DFT results

When Ti3AlN4 [R-3m] is calculated with DFT (PBEsol) (remark: without LO-TO splitting), the highest-frequency Γ mode without LO–TO splitting is 716 cm^-1. When Sr2CoTeO6 [I4/m] is calculated with PET-OMat-S (machine-learned potential) (remark: without LO-TO splitting), the highest-frequency Γ mode without LO–TO splitting is 676 cm^-1. In experiments on Sr2CoTeO6 (P21/c), the highest zone-centre phonon is 753 cm⁻¹ (powder, 295 K, unpolarised Raman scattering). We ran MEAM (force field) on cubic CoAl$_{3}$ [Pm$\bar{3}$m] (-1.5% [111] uniaxial strain) (remark: without LO-TO splitting) and found that its highest-frequency Γ mode without LO–TO splitting is 409 cm^-1. When rhombohedral ordered Cd$_{0.5}$Hg$_{0.5}$S$_{0.5}$Te$_{0.5}$ [R3m] is calculated with DFT (PBE) (remark: without LO-TO splitting), the highest-frequency Γ mode without LO–TO splitting is 240 cm^-1. We ran PET-OMAD-S (machine-learned potential) on Ba2TiMoO6 [P4/mmm] (remark: without LO-TO splitting) and found that its highest-frequency Γ mode without LO–TO splitting is 543 cm^-1. We ran non-SCC DFTB+LJ (tight binding) on a freestanding sheet of BN (+2.4% uniaxial strain along the shortest lattice vector, other dimensions fixed) (remark: without LO-TO splitting) and found that its highest-frequency Γ mode without LO–TO splitting is 1347 cm^-1. We ran PET-OMat-S (machine-learned potential) on tetragonal RuNiAl$_{2}$ [P4/mmm] (remark: without LO-TO splitting) and found that its highest-frequency Γ mode without LO–TO splitting is 379 cm^-1. We ran DFT (PBE) on Al4Sb3P [P-43m] (remark: without LO-TO splitting) and found that its highest-frequency Γ mode without LO–TO splitting is 351 cm^-1. When monoclinic Mn$_{5}$Pt$_{2}$Pd$_{3}$ [P2/m] is calculated with SevenNet-0 (machine-learned potential) (remark: without LO-TO splitting), the highest-frequency Γ mode without LO–TO splitting is 218 cm^-1. We ran DFT (PBEsol) on bromellite (BeO) (biaxial ε$_{∥}$ = -0.5%, (0001) plane) (remark: without LO-TO splitting) and found that its highest-frequency Γ mode without LO–TO splitting is 878 cm^-1. Measurements on unstrained BeO (bromellite, P63mc) find a highest zone-centre phonon of 1097 cm⁻¹ (Raman). When tetragonal Hf$_{4}$CAs$_{4}$ [I4/mmm] is calculated with PET-OMat-S (machine-learned potential) (remark: without LO-TO splitting), the highest-frequency Γ mode without LO–TO splitting is 348 cm^-1. We ran GFN1-xTB (tight binding) on Co2PtNiSi4 [Pm] (remark: doubtful: it relaxed to a cell whose proportions differ from the given one's by over 8%; without LO-TO splitting) and found that its highest-frequency Γ mode without LO–TO splitting is 400 cm^-1. When a freestanding sheet of GeSe is calculated with DFT (PBE) (remark: without LO-TO splitting), the highest-frequency Γ mode without LO–TO splitting is 237 cm^-1. When orthorhombic ordered Ta$_{0.5}$Nb$_{0.5}$W [Pmmm] is calculated with PET-MAD-S 1.6 (machine-learned potential) (remark: without LO-TO splitting), the highest-frequency Γ mode without LO–TO splitting is 216 cm^-1. We ran DFT (r2SCAN) on D022 TiAl$_{3}$ (remark: without LO-TO splitting) and found that its highest-frequency Γ mode without LO–TO splitting is 363 cm^-1. We ran SevenNet-0 (machine-learned potential) on tetragonal NiAg [P4/mmm] (remark: without LO-TO splitting) and found that its highest-frequency Γ mode without LO–TO splitting is 214 cm^-1. We ran MACE-MPA-0 (machine-learned potential) on monoclinic ordered PtGe$_{0.5}$Si$_{0.5}$ [P2$_{1}$/m] (remark: without LO-TO splitting) and found that its highest-frequency Γ mode without LO–TO splitting is 352 cm^-1. When tetragonal ordered In$_{0.5}$Ga$_{0.5}$N [P$\bar{4}$m2] (biaxial ε$_{∥}$ = -2%, (001) plane) is calculated with DFT (PBE) (remark: without LO-TO splitting), the highest-frequency Γ mode without LO–TO splitting is 614 cm^-1. When fluorite-type NiSi$_{2}$ is calculated with vdW-DF-C09 (remark: without LO-TO splitting), the highest-frequency Γ mode without LO–TO splitting is 335 cm^-1. When trigonal In$_{2}$AlPAs$_{2}$ [P3m1] is calculated with PET-OMAD-S (machine-learned potential) (remark: without LO-TO splitting), the highest-frequency Γ mode without LO–TO splitting is 350 cm^-1. We ran DFT (LDA) on hexagonal ordered In$_{0.5}$Ga$_{0.5}$S [P$\bar{6}$m2] (lattice fixed to that of InGaSe$_{2}$) (remark: without LO-TO splitting) and found that its highest-frequency Γ mode without LO–TO splitting is 308 cm^-1. When orthorhombic CdInGaTe$_{4}$ [P222] is calculated with PBEsol+D3(BJ) (remark: without LO-TO splitting), the highest-frequency Γ mode without LO–TO splitting is 215 cm^-1. When InP (biaxial ε$_{∥}$ = -1%, (001) plane) is calculated with DFT (PBEsol) (remark: without LO-TO splitting), the highest-frequency Γ mode without LO–TO splitting is 304 cm^-1. When unstrained InP (zinc blende, F-43m) is measured, the highest zone-centre phonon is 305 cm⁻¹ (single crystal, 300 K, Raman scattering). When cubic Cu$_{2}$AuAl [Fm$\bar{3}$m] (at a pressure of 7.5 GPa) is calculated with EAM (force field) (remark: without LO-TO splitting), the highest-frequency Γ mode without LO–TO splitting is 281 cm^-1. When TiO2-II [Pbcn] (-0.5% uniaxial strain along [001]) is calculated with GFN1-xTB (tight binding) (remark: without LO-TO splitting), the highest-frequency Γ mode without LO–TO splitting is 707 cm^-1. Experimentally, unstrained TiO2 (rutile, P42/mnm) has a highest zone-centre phonon of 826 cm⁻¹ (Raman). We ran MACE-MPA-0+D3(BJ) (machine-learned potential) on Sc2BiAlO6 [R3] (remark: without LO-TO splitting) and found that its highest-frequency Γ mode without LO–TO splitting is 675 cm^-1. When tetragonal ordered RbCaAs$_{0.5}$Sb$_{0.5}$ [P4mm] (biaxial ε$_{∥}$ = +1%, (001) plane) is calculated with DFT (PBEsol) (remark: without LO-TO splitting), the highest-frequency Γ mode without LO–TO splitting is 204 cm^-1. We ran SevenNet-l3i5 (machine-learned potential) on cubic ThB$_{12}$ [Fm$\bar{3}$m] (remark: without LO-TO splitting) and found that its highest-frequency Γ mode without LO–TO splitting is 903 cm^-1. When hexagonal HfTi$_{3}$AlN$_{3}$ [P$\bar{6}$m2] is calculated with PET-OMat-S (machine-learned potential) (remark: without LO-TO splitting), the highest-frequency Γ mode without LO–TO splitting is 578 cm^-1. When orthorhombic ordered AlP$_{0.75}$As$_{0.25}$ [Amm2] ((001) biaxial strain, ε$_{∥}$ = -3.6%, ε$_{⊥}$ = 0) is calculated with DFT (LDA) (remark: without LO-TO splitting), the highest-frequency Γ mode without LO–TO splitting is 476 cm^-1. When tetragonal HfCr$_{2}$N$_{3}$ [I4/mmm] is calculated with MACE-MPA-0 (machine-learned potential) (remark: without LO-TO splitting), the highest-frequency Γ mode without LO–TO splitting is 434 cm^-1. When MnP-type PdGe [Pnma] is calculated with DFT (PBEsol) (remark: without LO-TO splitting), the highest-frequency Γ mode without LO–TO splitting is 241 cm^-1.